First-principles data

When Pt2NBr (P-4m2) is calculated with HSEsol, the calculated Eg is 0.00 eV.
When Al3AsSb2 (P3m1) (-3% (10-10) biaxial strain, out-of-plane dimension fixed) is calculated with PET-OMAD-S (machine-learned potential), the lowest optical phonon frequency at Γ (imaginary shown as negative) is 36.93 cm^-1.
We ran rSCAN on Ge4SSe2Te (Pm) (+3.6% uniaxial deformation along [100]) and found that its calculated Eg is 0.89 eV.
We ran rev-vdW-DF2 on B2NAs (P-6m2) (remark: doubtful) and found that its c lattice constant is 6.688 Å.
We ran GW (G0W0 from PBE) on ordered Mg0.5Zn0.5O (P-4m2) and found that its calculated Eg^dir is 3.757 eV. As measured, Mg0.5Zn0.5O (alloy, P63mc) has a band gap of 4.5 eV (film).
When Nd2O2Se (P-3m1) (+2% equibiaxial strain in (0001)) is calculated with r2SCAN (remark: doubtful), the calculated Eg is 1.07 eV.
We ran MACE-MPA-0+D3(BJ) (machine-learned potential) on LaCuOSe (P4/nmm) and found that its cell volume per atom is 17.6 Å^3/atom. When it is measured, the volume is 18.19 Å³/atom (diffraction).
When Hf2Si2PBr (P4mm) is calculated with PET-OMAD-S (machine-learned potential), the arithmetic mean of the Voigt and Reuss shear moduli is 82.53 GPa, the Hill Young's modulus EH is 201.3 GPa, the C11 is 208.3 GPa, the C12 is 84.16 GPa, the C13 is 75.20 GPa and the C33 is 191.6 GPa.
When rock-salt InN (Fm-3m) is calculated with PBEsol, the relative energy vs. the wurtzite polymorph is 163.7 meV/atom.
When δ-TaNi3 (-2.4% uniaxial deformation along [010]) is calculated with PET-OMat-S (machine-learned potential), the cell volume per atom is 12.1 Å^3/atom. In experiments on unstrained TaNi3 (Pmmn), the volume is 12.34 Å³/atom (diffraction).
When PbCl2 (Fm-3m) is calculated with PBE, the cell volume per atom is 29.3 Å^3/atom. In the lab, PbCl2 (Pnma) shows a volume of 25.91 Å³/atom (diffraction).
When Ni3Cu3In2 (R-3m) is calculated with PBEsol, the density of states within about 0.2 eV of the Fermi energy is 0.545 states/eV per atom.
We ran LDA on Li2Be2SiS (P4mm) and found that its calculated Eg is 0.52 eV.
We ran PBEsol on InAlPSb (R3m) (+2.4% equibiaxial strain in (0001)) and found that its cell volume per atom is 27.9 Å^3/atom.
We ran PET-MAD-S 1.6+D3(BJ) (machine-learned potential) on Cd3HgZn2Se6 (P3m1) and found that its cell volume per atom is 26.4 Å^3/atom.
When GeSi2O6 (C222) (-1.5% equibiaxial strain in (001)) is calculated with HSE06, the calculated Eg is 6.55 eV.
When ordered Si0.5Sn0.5 (Cm) is calculated with PBEsol, the d_min(Sn–first shell) is 2.530 Å and the longest Sn–neighbour distance in the first coordination sphere is 2.809 Å.
We ran GW (G0W0 from PBE) on Ga3P2As (P3m1) (+2.25% uniaxial deformation along [0001]) and found that its calculated Eg^dir is 2.136 eV.
We ran LDA on D019 YAl3 (P63/mmc) (-1.2% biaxial strain in the (0001) plane) and found that its lowest optical phonon frequency at Γ (imaginary shown as negative) is 136.1 cm^-1.
We ran r2SCAN on LaAu (Cmcm) and found that its cell volume per atom is 27.7 Å^3/atom.
When SiO2 (P6322) is calculated with PBE (remark: without LO-TO splitting), the highest phonon wavenumber at q = 0 (without LO–TO splitting) is 1227 cm^-1. Experiment gives SiO2 (rutile (stishovite), P42/mnm) a highest zone-centre phonon of 967 cm⁻¹ (Raman scattering).
We ran r2SCAN on InGaAsBi (Pmm2) (remark: doubtful) and found that its density of states within about 0.2 eV of the Fermi energy is 0.050 states/eV per atom.
We ran rev-vdW-DF2 on WC (Fm-3m) (remark: without LO-TO splitting) and found that its highest phonon wavenumber at q = 0 (without LO–TO splitting) is 406 cm^-1.
We ran rev-vdW-DF2 on GeBiSbSe4 (Cm) and found that its enthalpy of formation is -0.29 eV per atom.